Compound	Symmetry	Theory	Remark	Result	experimental value
CsK3	P4/mmm	DFT (PBEsol)	doubtful	mean Fermi velocity 4.278 10⁵ m/s	-
PbSnBi2	P3m1	DFT (PBE)	doubtful	mean Fermi velocity 5.446 10⁵ m/s	-
hcp Gd	P63/mmc	DFT (PBEsol)	-	mean Fermi velocity 2.189 10⁵ m/s; largest spin moment on one atom 7.009 μB	ordered moment = 6.44 μB (single crystal, for Gd, local 4f moment by spin density integration, below saturation at unstated measurement temperature, excludes conduction electron polarization, polarized neutron diffraction)
TaNbC	P3m1	DFT (PBE)	doubtful	mean Fermi velocity 3.310 10⁵ m/s	-
L12 AuCu3	-	DFT-LDA	doubtful	mean Fermi velocity 8.309 10⁵ m/s	-
hcp Cd	P63/mmc	PBEsol+D3(BJ)	-	mean Fermi velocity 12.53 10⁵ m/s	-
HfN	P63/mmc	BLYP	doubtful	mean Fermi velocity 4.913 10⁵ m/s	-
ZrTiN2	P-6m2	DFT (PBEsol)	doubtful	mean Fermi velocity 4.303 10⁵ m/s	-
AuAg	P-6m2	DFT (PBE)	-	mean Fermi velocity 12.81 10⁵ m/s	-
InGaNSb	P3m1	RPBE+D3	doubtful	mean Fermi velocity 4.332 10⁵ m/s	-
CaSn	Cmcm	DFT (PBE)	doubtful	mean Fermi velocity 3.912 10⁵ m/s	-
barium monosilicide	Cmcm	r2SCAN+D3(BJ)	doubtful	mean Fermi velocity 2.762 10⁵ m/s	-
NiAg3	P4/mmm	DFT-LDA	-	mean Fermi velocity 5.529 10⁵ m/s	-
GaAl	Aem2	DFT (PBEsol)	doubtful	mean Fermi velocity 6.930 10⁵ m/s	-
RuAl2	P-3m1	DFT (PBEsol)	doubtful	mean Fermi velocity 5.020 10⁵ m/s	-
GdLi	Pm-3m	DFT (PBEsol)	-	mean Fermi velocity 2.589 10⁵ m/s; largest spin moment on one atom 7.013 μB	-
cobalt(II) selenide	P63/mmc	DFT (PBE)	doubtful	mean Fermi velocity 3.163 10⁵ m/s	-
CsCl-type cobalt aluminide	-	DFT-LDA	doubtful	mean Fermi velocity 3.063 10⁵ m/s	-
Ag	Fm-3m	LDA (VWN)	-	mean Fermi velocity 13.85 10⁵ m/s	-
GeAlAsSe	P4/mmm	AM05	doubtful	mean Fermi velocity 7.434 10⁵ m/s	-
Heusler TiCo2Sn	Fm-3m	DFT (PBE)	-	mean Fermi velocity 3.302 10⁵ m/s; largest spin moment on one atom 1.052 μB	ordered moment = 1.03 μB (for Co, Moment per Co)
Au	Im-3m	PW91+SOC	-	mean Fermi velocity 13.63 10⁵ m/s	-
zirconium nitride	P63/mmc	r2SCAN meta-GGA	doubtful	mean Fermi velocity 4.638 10⁵ m/s	-
B2 CoFe	-	DFT (PBEsol)	-	mean Fermi velocity 4.009 10⁵ m/s; spin polarisation near the Fermi level -55.24 %; largest spin moment on one atom 2.766 μB	ordered moment = 2.9 μB (for Fe)